Relaxed structures from a DFT study of interstitial As in Sb2S3 (Pnma)

They can include metastable forms and reference structures, such as a clean host or a free molecule. Learned potentials proposed many of the starting structures, and made any amorphous part.

A periodic cell (AsS72Sb48, charge +1), relaxed in r2SCAN+rVV10:
121
Lattice="0 11.4668 -11.2231 0 -11.4668 -11.2231 -11.522 0 -11.2231" pbc="T T T"
Sb -11.509 3.176 -29.651
Sb -9.691 -1.134 -28.083
S -7.674 1.417 -27.035
S -11.508 1.456 -27.013
S -7.663 -2.229 -26.367
Sb -9.587 2.527 -25.763
S -9.522 -5.172 -25.493
S -9.715 6.197 -25.549
S -9.588 0.524 -24.221
S -5.779 0.51 -24.215
Sb -5.759 -3.198 -24.01
Sb -9.545 -3.17 -23.906
S -11.516 -8.018 -23.474
S -11.507 3.518 -23.489
S -7.679 3.449 -23.419
S -7.835 7.131 -22.782
S -11.439 -4.261 -22.735
S -7.62 -4.306 -22.69
Sb -7.7 1.171 -22.459
Sb -3.847 1.177 -22.481
Sb -9.594 -6.91 -21.696
Sb -5.769 4.524 -21.695
Sb -9.583 4.577 -21.679
S -2.03 -1.399 -21.369
S -9.861 10.054 -21.408
S -9.488 -1.485 -21.31
S -5.74 -1.419 -21.337
S -9.606 -9.179 -20.713
S -9.597 2.315 -20.677
S -5.755 2.277 -20.686
S -1.91 2.278 -20.727
Sb -8.069 8.852 -20.155
Sb -7.598 -2.58 -20.077
Sb -3.878 -2.554 -20.096
Sb -11.338 -2.66 -20.018
S -7.684 -6.257 -19.933
S -3.838 -6.215 -19.944
S -3.786 5.129 -19.921
S -7.664 5.215 -19.925
S -0.13 -0.548 -18.554
S -7.873 10.879 -18.594
S -11.41 -0.583 -18.538
S -7.642 -0.563 -18.523
S -3.868 -0.567 -18.501
Sb -7.664 -8.286 -18.431
Sb -7.698 3.183 -18.428
Sb -3.835 3.123 -18.347
S -5.817 8.061 -17.838
S -9.538 -3.465 -17.742
S -5.75 -3.491 -17.708
S -1.959 -3.486 -17.692
S -9.753 8.006 -17.709
S -9.589 -7.199 -17.161
S -9.613 4.301 -17.153
S -5.752 4.279 -17.154
S -5.773 -7.174 -17.142
S -1.926 -7.152 -17.13
S -1.908 4.268 -17.136
Sb -9.62 -1.178 -16.785
Sb -5.786 -1.204 -16.778
Sb -1.97 -1.201 -16.758
Sb -5.9 10.26 -16.777
Sb -3.887 6.937 -16.151
Sb -7.736 -4.656 -16.023
Sb -3.841 -4.616 -15.984
Sb -0.005 -4.581 -15.996
Sb -7.713 6.894 -16.05
S -3.844 -10.027 -15.789
S -7.693 1.456 -15.801
S -3.834 1.473 -15.777
S -3.899 9.203 -15.137
S -7.685 -2.408 -14.95
S -3.866 -2.37 -14.93
S -0.039 -2.34 -14.931
Sb -5.758 -8.95 -14.535
Sb -1.927 -8.936 -14.523
Sb -9.613 2.542 -14.532
Sb -5.781 2.576 -14.542
Sb -1.902 2.592 -14.534
S -1.989 6.281 -14.37
S -5.783 6.278 -14.34
S -5.805 -5.306 -14.249
S -1.939 -5.256 -14.185
S -1.932 -10.956 -13.006
S -9.599 0.517 -13.015
S -5.78 0.525 -13.034
S -1.901 0.557 -13.019
Sb -5.935 -3.206 -12.939
Sb -1.818 -3.127 -12.908
Sb -9.714 -3.248 -12.824
Sb -1.976 8.278 -12.828
S -3.844 3.619 -12.35
S -3.851 -8.026 -12.243
S -7.684 3.454 -12.246
S -3.861 -4.263 -11.574
S -3.866 7.19 -11.525
S -0.125 7.167 -11.517
Sb -3.863 1.352 -11.365
Sb -0.018 -10.274 -11.254
Sb -7.696 1.183 -11.285
Sb -0.01 1.252 -11.263
Sb -1.905 -6.918 -10.472
Sb -5.757 4.585 -10.46
Sb -1.882 4.61 -10.48
S -6.222 -1.561 -10.166
S -1.404 -1.38 -10.215
As -3.502 -1.111 -9.46
S -5.74 2.305 -9.5
S -1.93 2.332 -9.516
Sb -4.748 -3.49 -9.345
Sb -0.178 8.917 -8.921
S 0.001 -6.265 -8.714
S -0.004 5.245 -8.706
S -3.647 -0.279 -7.406
Sb -3.838 3.233 -7.203
Sb -0.019 3.22 -7.193
S -1.964 -3.431 -6.662
Sb -1.906 -1.199 -5.622
Sb -0.076 -4.582 -4.9
S -0.006 1.436 -4.57
S -0.039 -2.319 -3.884

A periodic cell (AsS72Sb48, charge +3), relaxed in r2SCAN+rVV10:
121
Lattice="0 11.4668 -11.2231 0 -11.4668 -11.2231 -11.522 0 -11.2231" pbc="T T T"
S -11.514 -0.501 -29.891
Sb -9.525 -1.154 -28.117
S -7.699 1.441 -27.057
S -11.466 -2.271 -26.392
S -7.714 -2.297 -26.413
Sb -9.622 2.561 -25.832
S -9.596 -5.227 -25.552
S -9.54 6.2 -25.544
S -9.655 0.519 -24.294
S -5.856 0.568 -24.242
Sb -9.59 -3.2 -24.015
Sb -5.743 -3.225 -24.015
S -7.741 3.471 -23.466
S -11.514 -8.099 -23.429
S -11.517 3.466 -23.45
As -2.847 -1.092 -23.331
S -11.507 -4.313 -22.779
S -11.517 7.202 -22.79
S -7.608 7.182 -22.782
S -7.688 -4.298 -22.748
Sb -7.783 1.141 -22.633
Sb -11.402 -10.345 -22.409
Sb -4.053 1.433 -22.35
Sb -9.622 -6.918 -21.713
Sb -9.59 4.557 -21.742
Sb -5.79 4.664 -21.681
S -5.813 -1.455 -21.384
S -9.615 -1.445 -21.44
S -9.486 9.945 -21.371
S -1.979 -1.3 -21.287
S -5.781 2.302 -20.767
S -1.989 2.266 -20.758
S -9.565 -9.182 -20.702
S -9.631 2.333 -20.664
Sb -11.503 -2.562 -20.179
Sb -7.721 -2.566 -20.178
Sb -7.536 8.889 -20.2
Sb -3.935 -2.559 -20.038
S -3.849 5.213 -19.966
S -7.698 -6.247 -19.942
S -3.808 -6.239 -19.914
S -7.632 5.183 -19.945
Sb -11.265 8.832 -19.911
S -11.511 -0.56 -18.619
S -7.727 -0.543 -18.602
S -3.859 -0.514 -18.601
Sb -11.413 3.145 -18.59
S -7.567 10.931 -18.645
Sb -7.701 -8.292 -18.456
Sb -3.837 3.189 -18.431
Sb -0.008 3.16 -18.445
Sb -7.648 3.178 -18.348
S -9.595 8.085 -18.034
S -5.747 -3.422 -17.886
S -1.893 -3.429 -17.901
S -5.698 7.994 -17.857
S -9.632 -3.484 -17.8
S -9.639 -7.204 -17.177
S -5.767 -7.224 -17.184
S -1.913 -7.231 -17.159
S -9.565 4.268 -17.192
S -1.926 4.267 -17.189
S -5.735 4.297 -17.122
Sb -9.553 -1.178 -16.921
Sb -1.869 -1.176 -16.866
Sb -5.734 10.281 -16.912
Sb -5.723 -1.184 -16.816
Sb -3.84 6.881 -16.256
Sb -11.46 -4.646 -16.127
Sb -7.677 -4.608 -16.05
Sb -3.847 -4.552 -16.141
Sb -0.013 -4.562 -16.08
Sb -7.632 6.834 -16.005
S -3.824 -10.063 -15.76
S -11.496 1.446 -15.819
S -3.842 1.427 -15.801
S -0.009 1.413 -15.832
S -7.68 1.455 -15.784
S -7.651 -2.331 -15.092
S -3.811 -2.285 -15.146
S -3.796 9.064 -15.1
Sb -1.907 -8.643 -15.005
Sb -5.778 -8.897 -14.584
Sb -1.924 2.516 -14.558
Sb -9.595 2.548 -14.514
Sb -5.742 2.551 -14.526
S -5.709 -5.221 -14.357
S -1.882 -5.181 -14.379
S -1.932 5.987 -14.436
S -5.798 6.231 -14.354
S -9.526 0.518 -12.971
S -5.738 0.51 -13.02
S -1.912 0.508 -13.01
Sb -1.852 7.944 -13.039
Sb -9.575 -3.197 -12.851
Sb -5.714 -3.186 -12.837
Sb -1.88 -3.167 -12.788
S -3.841 -7.952 -12.32
S -7.638 3.44 -12.212
S -3.832 3.454 -12.241
S -3.779 -4.298 -11.571
S -3.854 7.13 -11.573
Sb -7.633 1.157 -11.268
Sb -3.828 1.181 -11.287
Sb -0.035 1.195 -11.254
Sb -1.906 -6.917 -10.524
Sb -5.784 4.583 -10.456
Sb -1.92 4.581 -10.483
S -5.645 -1.426 -10.222
S -1.872 -1.446 -10.221
S -1.906 2.314 -9.485
S -5.719 2.324 -9.429
Sb -3.776 -2.562 -8.969
S -0.018 -6.287 -8.745
S -0.022 5.243 -8.704
S -3.765 -0.552 -7.393
Sb -3.919 3.143 -7.327
S -1.879 -3.508 -6.608
Sb -1.919 -1.224 -5.638
S -0.072 -2.459 -3.727
S -1.47 0.234 -1.932

A periodic cell (AsS72Sb48, charge +5), relaxed in r2SCAN+rVV10:
121
Lattice="0 11.4668 -11.2231 0 -11.4668 -11.2231 -11.522 0 -11.2231" pbc="T T T"
Sb -9.453 -1.181 -27.897
S -7.692 1.486 -26.95
S -7.672 -2.225 -26.334
Sb -9.622 2.608 -25.664
S -9.589 -5.199 -25.556
S -9.56 6.261 -25.534
S -9.637 0.533 -24.211
S -5.798 0.512 -24.201
Sb -9.617 -3.186 -23.94
Sb -5.762 -3.17 -23.884
S -7.68 3.435 -23.424
S -7.71 -4.327 -22.7
S -7.704 7.214 -22.714
Sb -7.757 1.151 -22.458
Sb -3.997 1.16 -22.433
Sb -5.696 4.53 -21.752
Sb -9.579 4.595 -21.693
Sb -9.652 -6.957 -21.526
S -9.648 -1.453 -21.438
S -1.749 -1.37 -21.418
S -9.769 10.091 -21.406
S -5.816 -1.495 -21.336
Sb -0.011 0.496 -20.96
S -5.712 2.23 -20.753
S -9.602 2.333 -20.672
S -9.625 -9.288 -20.533
S -1.915 2.174 -20.537
Sb -7.752 -2.579 -20.141
S -3.927 -6.25 -19.958
S -7.611 5.212 -19.965
S -7.762 -6.341 -19.921
Sb -3.985 -2.524 -19.854
S -3.779 5.12 -19.926
Sb -7.553 8.948 -19.86
S -0.002 -0.467 -18.666
S -7.777 -0.509 -18.639
S -3.85 -0.417 -18.564
S -7.682 11.053 -18.563
Sb -7.628 3.209 -18.457
Sb -7.686 -8.319 -18.227
Sb -3.855 3.143 -18.232
Sb -0.009 3.179 -18.166
S -5.713 -3.333 -18.007
S -5.815 8.128 -17.997
S -9.627 -3.453 -17.799
S -1.921 -3.362 -17.828
S -9.618 8.105 -17.827
S -1.98 -7.189 -17.192
S -9.561 4.278 -17.199
S -5.785 -7.128 -17.119
S -5.755 4.338 -17.125
S -9.585 -7.144 -17.043
S -1.96 4.322 -17.044
Sb -9.629 -1.163 -16.851
Sb -5.876 -1.09 -16.919
Sb -5.654 10.373 -16.916
Sb -2.071 -1.187 -16.67
Sb -0.007 -4.513 -16.051
Sb -7.715 -4.571 -15.961
Sb -3.836 -4.565 -15.993
Sb -7.697 6.907 -16.003
Sb -3.816 6.899 -15.968
S -3.893 -10.031 -15.81
S -7.648 1.442 -15.817
S -3.856 1.488 -15.727
S -0.012 1.515 -15.731
S -7.646 -2.258 -15.116
S -3.865 -2.223 -15.114
S -3.885 9.208 -15.111
S -0.008 -2.272 -15.035
Sb -1.957 -8.755 -14.851
Sb -9.585 2.721 -14.866
Sb -5.763 -8.897 -14.474
Sb -5.785 2.578 -14.475
Sb -1.928 2.612 -14.446
S -5.723 -5.159 -14.269
S -1.951 -5.198 -14.327
S -5.814 6.304 -14.278
S -1.969 6.252 -14.315
S -1.835 -10.965 -13.271
S -9.692 0.507 -13.273
S -5.754 0.519 -12.979
S -1.916 0.538 -12.988
Sb -9.608 -3.172 -12.821
Sb -1.93 8.291 -12.837
Sb -1.919 -3.181 -12.715
Sb -5.772 -3.164 -12.648
S -0.007 -8.062 -12.42
As -0.003 -10.222 -12.32
S -3.786 -8.072 -12.197
S -7.754 3.406 -12.192
S -3.866 3.44 -12.201
S -0.011 3.471 -12.206
S -0.009 -4.367 -11.552
S -0.005 7.189 -11.563
S -3.825 -4.322 -11.472
S -3.829 7.212 -11.502
Sb -7.561 1.166 -11.212
Sb -3.803 1.157 -11.234
Sb -0.02 1.191 -11.238
Sb -5.851 4.534 -10.531
Sb -1.974 4.603 -10.459
Sb -1.894 -6.966 -10.313
S -1.889 -1.453 -10.214
S -5.721 -1.489 -10.109
S -5.835 2.236 -9.529
S -1.945 2.336 -9.448
Sb -3.78 -2.577 -8.918
Sb -0.006 -2.549 -8.912
Sb -0.006 8.778 -8.871
S -0.01 5.265 -8.715
S -0.014 -6.292 -8.581
S -3.755 -0.511 -7.41
S -0.004 -0.526 -7.401
Sb -0.012 3.171 -7.336
Sb -3.913 3.213 -7.227
S -1.907 -3.454 -6.575
Sb -1.887 -1.162 -5.629
Sb -0.008 -4.514 -4.952
S -0.008 1.55 -4.765
S -0.003 -2.317 -3.837

A periodic cell (AsS72Sb48, charge -2, atomic moments summing to 0.5 μB), relaxed in r2SCAN+rVV10:
121
Lattice="0 11.4668 -11.2231 0 -11.4668 -11.2231 -11.522 0 -11.2231" pbc="T T T"
Sb -9.541 -1.157 -28.084
Sb -11.454 -4.537 -27.289
S -7.903 1.297 -27.22
S -7.67 -2.276 -26.355
S -11.505 -2.236 -26.331
Sb -9.574 2.62 -25.982
S -9.613 6.297 -25.556
S -9.599 -5.165 -25.548
S -5.87 0.454 -24.482
S -9.541 0.559 -24.201
Sb -5.73 -3.151 -23.954
Sb -9.6 -3.147 -24.004
S -11.517 3.459 -23.436
S -7.542 3.516 -23.396
Sb -3.84 0.017 -23.033
S -11.518 -4.274 -22.784
S -7.696 -4.287 -22.768
S -11.51 7.172 -22.771
S -7.695 7.188 -22.784
As -3.848 2.957 -22.721
Sb -11.485 -10.241 -22.535
Sb -11.482 1.173 -22.518
Sb -7.718 1.229 -22.532
Sb -9.629 -6.866 -21.608
Sb -9.571 4.599 -21.602
Sb -5.7 4.566 -21.595
S -9.607 -1.464 -21.387
S -5.793 -1.538 -21.378
S -1.885 -1.54 -21.378
S -9.597 10.003 -21.387
S -9.64 -9.191 -20.741
S -9.558 2.27 -20.743
S -5.886 2.429 -20.321
S -1.799 2.432 -20.328
Sb -7.728 -2.582 -20.087
Sb -11.473 8.886 -20.079
Sb -7.68 8.894 -20.134
S -3.845 -6.244 -19.961
Sb -3.837 -2.579 -20.029
S -7.671 -6.286 -19.922
S -11.341 -6.17 -19.788
S -7.859 5.304 -19.784
S -3.842 5.322 -19.777
S -7.654 10.93 -18.651
S -7.681 -0.51 -18.637
S -3.84 -0.496 -18.633
S -0.004 -0.509 -18.634
Sb -7.617 3.201 -18.502
Sb -0.079 3.194 -18.511
Sb -3.851 3.244 -18.375
Sb -7.685 -8.309 -18.307
Sb -11.507 3.162 -18.3
S -9.643 -3.437 -17.895
S -5.749 -3.406 -17.87
S -1.936 -3.405 -17.872
S -9.57 8.024 -17.884
S -5.761 8.009 -17.858
S -5.704 -7.196 -17.158
S -1.972 -7.189 -17.165
S -5.82 4.292 -17.083
S -1.868 4.283 -17.083
S -9.381 -7.137 -16.96
S -9.815 4.336 -16.956
Sb -9.651 -1.157 -16.873
Sb -5.799 -1.145 -16.875
Sb -1.89 -1.139 -16.883
Sb -5.739 10.283 -16.884
Sb -7.759 -4.538 -16.074
Sb -3.846 -4.522 -16.084
Sb -7.653 6.914 -16.108
Sb -3.855 6.88 -16.068
S -11.315 1.306 -15.991
S -3.832 -10.043 -15.925
S -7.677 1.419 -15.74
S -3.84 1.443 -15.742
S -0.011 1.416 -15.749
S -3.846 -2.271 -15.095
S -7.705 -2.235 -15.123
S -3.841 9.175 -15.139
Sb -5.756 -8.888 -14.72
Sb -1.913 -8.882 -14.719
Sb -9.632 2.604 -14.728
Sb -5.772 2.55 -14.491
Sb -1.916 2.552 -14.508
S -5.833 -5.152 -14.373
S -1.861 -5.155 -14.368
S -5.765 6.293 -14.326
S -1.926 6.29 -14.329
S -3.852 -7.542 -13.518
S -1.809 -11.006 -13.255
S -5.774 0.511 -12.992
S -1.902 0.513 -12.992
S -9.663 0.554 -12.978
Sb -9.613 -3.156 -12.784
Sb -5.784 -3.156 -12.823
Sb -1.909 -3.156 -12.827
Sb -1.956 8.311 -12.736
S -0.137 -7.953 -12.168
S -3.84 3.423 -12.241
S -7.68 3.452 -12.227
S -3.848 -4.288 -11.597
S -3.842 7.128 -11.548
Sb -7.708 1.18 -11.285
Sb -3.83 1.171 -11.226
Sb -5.794 4.538 -10.485
Sb -1.865 4.534 -10.503
Sb -1.995 -6.897 -10.376
S -5.764 -1.465 -10.204
S -1.933 -1.464 -10.206
S -5.754 2.274 -9.502
S -1.928 2.278 -9.502
Sb -3.845 -2.569 -8.967
Sb -0.011 -2.572 -8.919
S -0.009 5.185 -8.704
S -3.844 -0.556 -7.437
S -0.029 -0.54 -7.436
Sb -3.835 3.177 -7.305
S -1.927 -3.46 -6.641
Sb -1.932 -1.191 -5.657
Sb -0.048 -4.56 -4.888
S -0.018 -2.28 -3.918

A periodic cell (AsS72Sb48, atomic moments summing to 0.6 μB), relaxed in r2SCAN+rVV10:
121
Lattice="0 11.4668 -11.2231 0 -11.4668 -11.2231 -11.522 0 -11.2231" pbc="T T T"
S -11.407 -0.523 -29.849
Sb -9.507 -1.187 -28.051
Sb -11.44 -4.561 -27.372
S -7.669 1.427 -27.004
S -11.502 1.458 -27.027
S -11.491 -2.315 -26.327
S -7.609 -2.281 -26.287
Sb -9.592 2.579 -25.785
S -9.611 -5.205 -25.587
S -9.584 0.556 -24.255
S -5.759 0.552 -24.255
Sb -9.751 -3.139 -24.127
Sb -5.426 -3.103 -24.077
S -11.498 3.457 -23.471
S -7.663 3.469 -23.473
S -11.357 7.149 -22.841
S -7.625 7.133 -22.835
Sb -11.48 1.174 -22.501
Sb -7.67 1.198 -22.496
Sb -3.881 1.186 -22.494
S -8.591 -4.623 -22.428
As -6.479 -4.27 -21.951
Sb -9.578 4.567 -21.701
Sb -5.732 4.567 -21.739
Sb -9.603 -7.159 -21.618
S -9.601 -1.362 -21.503
S -1.753 -1.412 -21.452
S -9.502 9.976 -21.45
S -5.593 -1.236 -21.388
S -9.573 2.307 -20.717
S -5.739 2.308 -20.746
S -1.901 2.272 -20.734
S -9.617 -9.448 -20.635
Sb -11.454 -2.498 -20.251
Sb -3.744 -2.428 -20.156
Sb -7.621 8.893 -20.163
Sb -11.439 8.938 -20.148
S -3.879 -6.281 -19.975
Sb -7.601 -2.31 -20.044
S -11.512 5.234 -19.966
S -7.647 5.25 -19.97
S -3.801 5.22 -19.971
S -7.691 -6.448 -19.926
S -11.5 -6.286 -19.928
S -11.508 -0.468 -18.74
S -3.694 -0.413 -18.663
S -7.632 -0.247 -18.653
S -7.629 10.894 -18.615
Sb -7.668 -8.459 -18.393
Sb -11.499 3.218 -18.444
Sb -3.824 3.218 -18.408
Sb -0.001 3.152 -18.415
Sb -7.657 3.254 -18.422
S -5.742 -3.268 -18.061
S -9.512 -3.306 -18.038
S -1.856 -3.382 -17.913
S -9.528 8.003 -17.803
S -5.709 8.002 -17.82
S -9.565 -7.246 -17.185
S -5.772 -7.242 -17.195
S -1.923 -7.168 -17.199
S -9.587 4.323 -17.167
S -5.727 4.339 -17.155
S -1.903 4.296 -17.153
Sb -9.579 -1.059 -16.978
Sb -5.729 -1.076 -16.895
Sb -1.869 -1.108 -16.935
Sb -5.677 10.291 -16.871
Sb -11.453 -4.519 -16.217
Sb -7.625 -4.492 -16.222
Sb -3.774 -4.532 -16.187
Sb -3.751 6.931 -16.165
Sb -7.589 6.923 -16.038
S -3.839 -10.028 -15.833
S -11.499 1.458 -15.822
S -7.647 1.473 -15.791
S -3.818 1.467 -15.798
S -11.405 -2.241 -15.27
S -7.622 -2.209 -15.264
S -3.859 -2.249 -15.243
S -3.688 9.205 -15.204
Sb -5.732 -8.9 -14.572
Sb -1.894 -8.945 -14.533
S -9.49 -5.156 -14.477
S -5.748 -5.173 -14.465
Sb -9.588 2.514 -14.486
Sb -5.746 2.528 -14.493
Sb -1.906 2.547 -14.514
S -1.988 -5.173 -14.432
S -1.737 6.322 -14.437
S -5.644 6.309 -14.296
S -1.957 -10.981 -13.064
S -9.6 0.459 -13.041
S -5.719 0.488 -13.019
S -1.87 0.512 -13.032
Sb -9.489 -3.193 -12.858
Sb -5.749 -3.197 -12.874
Sb -2.02 -3.137 -12.898
Sb -1.662 8.342 -12.885
S -0.021 -8.108 -12.304
S -3.826 -8.004 -12.265
S -7.688 3.346 -12.227
S -3.812 3.404 -12.239
S -0.152 -4.224 -11.67
S -3.517 7.247 -11.652
S -3.874 -4.305 -11.613
Sb -0.049 -10.372 -11.305
Sb -3.81 1.126 -11.255
Sb -7.689 1.074 -11.235
Sb -1.896 -6.926 -10.47
Sb -1.912 4.534 -10.496
Sb -5.766 4.386 -10.408
S -1.948 -1.432 -10.251
S -5.745 -1.482 -10.231
S -1.9 2.285 -9.49
S -5.741 2.067 -9.429
Sb -3.799 -2.554 -8.969
S -3.832 -0.534 -7.446
Sb -3.824 3.151 -7.214
S -1.863 -3.424 -6.714
Sb -1.853 -1.141 -5.728

A periodic cell (AsS72Sb48, charge +2, atomic moments summing to 0.6 μB), relaxed in r2SCAN+rVV10:
121
Lattice="0 11.4668 -11.2231 0 -11.4668 -11.2231 -11.522 0 -11.2231" pbc="T T T"
Sb -9.599 -1.144 -28.049
S -7.728 1.463 -26.977
S -11.518 -2.312 -26.369
S -7.663 -2.165 -26.289
Sb -9.635 2.586 -25.763
S -9.605 6.262 -25.542
S -9.98 -5.386 -25.449
S -5.809 0.533 -24.204
S -9.635 0.574 -24.178
Sb -5.755 -3.13 -23.988
Sb -9.602 -2.9 -23.577
S -11.497 -8.157 -23.514
S -7.701 3.477 -23.414
S -7.689 -4.311 -22.803
S -7.664 7.191 -22.755
Sb -3.837 1.141 -22.511
Sb -7.673 1.212 -22.418
Sb -9.62 -6.969 -21.728
Sb -9.63 4.591 -21.687
Sb -5.759 4.588 -21.738
S -9.593 -1.477 -21.41
S -5.767 -1.465 -21.38
S -1.902 -1.459 -21.385
S -9.598 9.99 -21.352
S -9.632 -9.238 -20.721
S -9.611 2.344 -20.65
S -5.776 2.35 -20.667
S -1.912 2.27 -20.725
Sb -3.826 -2.535 -20.099
Sb -11.517 8.908 -20.076
Sb -7.67 8.94 -20.108
S -11.515 -6.277 -19.954
Sb -7.596 -2.568 -20.013
S -3.788 5.224 -19.959
S -7.636 5.27 -19.969
S -7.75 -6.276 -19.945
S -3.956 -6.242 -19.918
S -11.475 -0.471 -18.63
S -7.707 -0.49 -18.635
S -3.843 -0.487 -18.621
S 0 -0.512 -18.603
S -7.662 10.984 -18.605
Sb -7.585 3.222 -18.547
Sb -7.734 -8.27 -18.371
Sb -3.803 3.208 -18.399
Sb -0.018 3.198 -18.387
S -5.8 -3.391 -17.897
S -1.965 -3.41 -17.876
S -9.603 -3.401 -17.827
S -9.56 8.064 -17.849
S -5.683 8.105 -17.849
S -9.54 4.503 -17.315
S -2.025 -7.224 -17.187
S -5.711 4.303 -17.164
S -9.642 -7.156 -17.118
S -5.855 -7.15 -17.113
S -1.903 4.317 -17.125
Sb -1.897 -1.158 -16.853
Sb -5.736 -1.131 -16.878
Sb -5.725 10.424 -16.879
Sb -9.592 -1.134 -16.83
Sb -7.452 7.182 -16.253
Sb -0.053 -4.576 -16.132
Sb -11.485 -4.517 -16.07
Sb -3.853 -4.546 -16.064
Sb -7.679 -4.54 -16.036
Sb -3.737 6.921 -15.953
S -3.905 -10.01 -15.779
S -7.666 1.418 -15.755
S -3.827 1.447 -15.796
S -0.011 1.445 -15.772
As -8.612 4.673 -15.272
S -7.686 -2.268 -15.077
S -3.867 -2.267 -15.115
S -11.515 -2.248 -15.093
S -3.779 9.243 -15.102
Sb -5.79 -8.898 -14.497
Sb -1.935 -8.934 -14.524
Sb -5.781 2.528 -14.544
Sb -1.936 2.55 -14.528
S -1.961 -5.19 -14.365
S -5.688 6.346 -14.35
S -5.76 -5.199 -14.311
Sb -9.649 2.248 -14.271
S -1.883 6.281 -14.272
S -1.975 -10.976 -13
S -5.723 0.509 -12.98
S -1.918 0.532 -12.987
S -9.602 0.208 -12.851
Sb -9.597 -3.189 -12.769
Sb -5.761 -3.157 -12.804
Sb -1.91 -3.162 -12.82
Sb -1.906 8.317 -12.719
S -7.748 3.313 -12.263
S -3.859 -8.042 -12.229
S -0.043 3.49 -12.158
S -3.809 3.456 -12.148
S -3.816 -4.26 -11.555
S -0.004 -4.271 -11.52
S -3.848 7.197 -11.52
S 0 7.168 -11.505
Sb -3.911 1.14 -11.287
Sb -0.003 1.19 -11.255
Sb -0.055 -10.37 -11.167
Sb -7.72 1.1 -11.145
Sb -1.94 -6.914 -10.444
Sb -5.79 4.559 -10.417
Sb -1.978 4.597 -10.446
S -5.761 -1.423 -10.199
S -1.911 -1.442 -10.156
S -5.817 2.276 -9.482
S -1.918 2.372 -9.316
Sb -3.837 -2.512 -8.958
Sb -0.077 -2.561 -8.761
S -0.007 5.257 -8.669
S -3.841 -0.494 -7.401
Sb -0.215 3.137 -7.38
Sb -3.966 3.178 -7.16
S -1.872 -3.372 -6.674
Sb -1.908 -1.135 -5.608
S -0.036 1.451 -4.559

A periodic cell (AsS72Sb48, charge +4, atomic moments summing to 0.7 μB), relaxed in r2SCAN+rVV10:
121
Lattice="0 11.4668 -11.2231 0 -11.4668 -11.2231 -11.522 0 -11.2231" pbc="T T T"
S -11.516 -0.616 -29.758
Sb -9.486 -1.204 -27.904
Sb -11.512 -4.552 -27.255
S -7.691 1.488 -26.993
S -7.657 -2.263 -26.313
Sb -9.619 2.59 -25.713
S -9.577 6.271 -25.555
S -9.576 -5.218 -25.547
S -9.625 0.527 -24.244
S -5.779 0.522 -24.244
Sb -9.598 -3.192 -23.971
Sb -5.744 -3.182 -23.935
S -7.678 3.432 -23.459
S -11.518 7.173 -22.789
S -7.687 -4.314 -22.721
S -7.701 7.202 -22.73
Sb -7.742 1.147 -22.493
Sb -3.974 1.18 -22.479
Sb -5.725 4.541 -21.776
Sb -9.589 4.577 -21.725
Sb -9.624 -6.91 -21.599
S -5.767 -1.466 -21.352
S -9.621 -1.443 -21.432
S -1.784 -1.445 -21.362
S -9.711 10.014 -21.357
Sb -0.013 0.536 -20.875
S -5.705 2.239 -20.789
S -9.596 2.31 -20.713
S -9.579 -9.215 -20.596
S -1.952 2.242 -20.59
Sb -7.71 -2.552 -20.134
Sb -11.521 -2.534 -20.145
Sb -11.516 8.728 -20.064
S -7.729 -6.297 -19.965
S -3.917 -6.26 -20
S -7.618 5.205 -19.994
S -3.795 5.164 -19.964
Sb -3.921 -2.509 -19.926
Sb -7.612 8.961 -19.949
S -7.726 -0.498 -18.636
S -3.814 -0.438 -18.562
S -7.697 11.017 -18.556
Sb -7.625 3.207 -18.47
Sb -7.687 -8.285 -18.313
Sb -3.842 3.179 -18.309
Sb -0.001 3.25 -18.252
S -5.716 -3.356 -17.959
S -5.796 8.095 -17.929
S -9.608 -3.425 -17.831
S -1.926 -3.412 -17.8
S -9.592 8.053 -17.795
S -1.975 -7.179 -17.236
S -5.78 -7.116 -17.159
S -9.565 4.288 -17.24
S -5.752 4.349 -17.16
S -9.575 -7.116 -17.091
S -1.951 4.349 -17.091
Sb -9.613 -1.145 -16.87
Sb -5.826 -1.116 -16.899
Sb -5.684 10.344 -16.888
Sb -2.027 -1.206 -16.681
Sb -3.844 -4.567 -16.025
Sb -7.71 -4.545 -16.007
Sb -7.665 6.903 -16.033
Sb -3.818 6.924 -16.017
S -7.641 1.462 -15.851
S -3.897 -10.009 -15.849
S -3.841 1.49 -15.771
S -0.004 1.504 -15.783
S -11.518 -2.289 -15.088
S -3.865 -2.26 -15.094
S -7.655 -2.25 -15.109
S -3.856 9.21 -15.095
S -0.001 -2.302 -15.028
Sb -1.966 -8.752 -14.842
Sb -9.575 2.717 -14.846
Sb -5.771 -8.886 -14.52
Sb -5.766 2.585 -14.517
Sb -1.917 2.591 -14.494
S -5.753 -5.183 -14.29
S -1.948 -5.214 -14.321
S -5.768 6.284 -14.293
S -1.935 6.266 -14.339
S -1.835 -10.931 -13.311
S -9.702 0.539 -13.311
S -5.763 0.524 -13.026
S -1.911 0.526 -13.024
Sb -9.603 -3.179 -12.821
Sb -1.918 8.284 -12.839
Sb -5.778 -3.184 -12.71
Sb -1.925 -3.188 -12.742
S -0.006 -8.023 -12.469
As -0.009 -10.2 -12.285
S -7.745 3.425 -12.255
S -3.789 -8.046 -12.243
S -3.858 3.434 -12.249
S -0.003 3.454 -12.23
S -3.837 -4.312 -11.492
S -0.002 -4.332 -11.545
S -3.814 7.204 -11.518
Sb -7.575 1.187 -11.263
Sb -3.802 1.152 -11.279
Sb -0.014 1.175 -11.256
Sb -5.816 4.543 -10.566
Sb -1.951 4.582 -10.502
Sb -1.917 -6.921 -10.391
S -1.909 -1.441 -10.207
S -5.757 -1.456 -10.13
S -5.831 2.241 -9.577
S -1.945 2.311 -9.497
Sb -3.814 -2.55 -8.914
S -0.011 5.24 -8.755
S -0.007 -6.243 -8.654
S -3.796 -0.503 -7.406
S -0.002 -0.507 -7.409
Sb -0.008 3.164 -7.33
Sb -3.911 3.21 -7.247
S -1.911 -3.428 -6.602
Sb -1.895 -1.145 -5.642
Sb -0.006 -4.507 -4.936
S -0.01 1.579 -4.783
